Simulation summary

GGA-PBE predicts that EuNi₂B₆ (space group Cmmm) has an atomic volume of 9.3 Å^3/atom.

r²SCAN gives LiV₂O₄ (space group Fd3̄m) a shear modulus of 69 GPa and a Young's modulus E of 180 GPa.

HSE predicts that Lu₂MgSe₄ (space group Imma) has a bulk modulus K at the HSE06 level of 50 GPa, a shear modulus calculated with the HSE06 hybrid functional of 33 GPa and an elastic modulus E at the HSE06 level of 81 GPa.

GGA-PBE gives Cs₅MnOS₃ (space group P1̄) a max. atomic moment of 2.78 μB, a saturation magnetic polarisation J_s of 0.00 T and an energy of the lowest non-ferromagnetic order relative to the ferromagnetic state of -1.7 meV per magnetic atom.

r²SCAN predicts that Cs₂Co₃Se₄ (space group Ibam) has a max. atomic moment of 2.31 μB, a saturation magnetic polarisation J_s of 0.00 T and an energy of the lowest non-ferromagnetic order relative to the ferromagnetic state of -146 meV per magnetic atom.

r²SCAN predicts that V₂CoB₆ (space group P6/mmm) (NSP calculation) has a theoretical density of 5.43 g/cm^3, a cohesive energy per atom of 6.13 eV per atom and an electronic density of states at the Fermi level N(E_F) of 0.56 per eV per atom.

r²SCAN predicts that Lu2ZnPtO6 (space group P21/c) has a shear modulus of 61 GPa and a Young's modulus E of 164 GPa.

GGA-PBE predicts that half-Heusler NbIrSn has a net spin moment of 0.00 μ_B/atom.

r²SCAN gives Hf₄CuZn₂ (space group Cmmm) a heat of formation of -0.14 eV per atom.

r²SCAN gives Ra₂ScNbO₆ (space group P4mm) a heat of formation of -3.31 eV per atom.

PBEsol+DMFT at 600 K gives Li₂RuO₃ (space group C2/m) a smaller of the magnetic-ion shares of the valence and conduction band edge states in DMFT, taken as 0 when no gap exists or a wide band sets it of 0.0 %.

r²SCAN predicts that Rh₂OsO₆ (space group P4₂/mnm) has a calculated E_g of 0.00 eV.

HSE predicts that KCd₃InO₅ (space group R3m) has a calculated E_g of 0.05 eV.

r²SCAN gives SrNi₅Si₂P (space group Cmcm) a heat of formation of -0.65 eV per atom.

r²SCAN gives BaFeSiH₆ (space group P6̄m2) a calculated E_g of 0.00 eV.

r²SCAN predicts that LiLuF₄ (space group P4/nbm) has an atomic volume of 11.3 Å^3/atom.

r²SCAN gives TiAuGa (space group P6₃/mmc) a theoretical density of 10.60 g/cm^3, an energy above the lowest-energy combination of other phases of 3 meV atom⁻¹, a cohesive energy per atom of 4.11 eV per atom and an electronic density of states at the Fermi level N(E_F) of 0.54 per eV per atom.

PET-OMATPES, in a cluster expansion on structures that the potential relaxed and DFT didn't predicts that Cu₂CoMnS₄ (space group I4̄) (pair: Co Mn) has an order–disorder temperature T_OD from a cluster expansion (CE) of ML-potential energies of 277 K, a temperature at which the structure becomes fully disordered in a cluster expansion trained on machine-learning potential energies of 289 K, a cluster-expansion antisite content at 1000 K based on a machine-learning force field of 50 % and a chemical ordering energy from a cluster expansion fitted to a machine-learning potential of 5 meV atom⁻¹.

r²SCAN+rVV10 predicts that K₃WO₃F₃ (space group I4mm) has a heat of formation of -2.72 eV per atom.

GGA-PBE predicts that PbSe (space group I4/m) has an atomic volume of 32.8 Å^3/atom. When PbSe (Fm-3m) is measured, the volume is 28.67 Å³/atom (298 K, diffraction).

GGA-PBE predicts that Li₂NiMn₃O₈ (space group R3̄m) has a max. atomic moment of 2.41 μB, a saturation magnetic polarisation J_s of 0.59 T, an absolute value of the spin polarization at E_F of 100 % and an energy of the lowest non-ferromagnetic order relative to the ferromagnetic state of -72 meV per magnetic atom. As measured, LiNi0.5Mn1.5O4 (cation-ordered cubic spinel, P4332) has an ordered moment of 2.8 μB (for Mn, 5 K, neutron powder diffraction) and a saturation moment per atom of 0.4571 μB (powder, 2 K, VSM magnetization isotherm).

r²SCAN predicts that Li₃Sr₄As₃F₂ (space group R3m) has a heat of formation of -1.92 eV per atom.

r²SCAN gives Li₅Ca₂Zr₃N₇ (space group R3m) a heat of formation of -1.28 eV per atom.

r²SCAN predicts that MgPd₂H (space group P6₂22) has a binding energy averaged over all H atoms in the crystal of 0.18 eV per atom, a H-induced volumetric strain with respect to the empty framework of 8.4 %, a decomposition energy after full hydrogen extraction (negative if stable) of 57 meV atom⁻¹, an energy above hull after full H removal of 57 meV atom⁻¹ and an average H binding energy of 0.18 eV.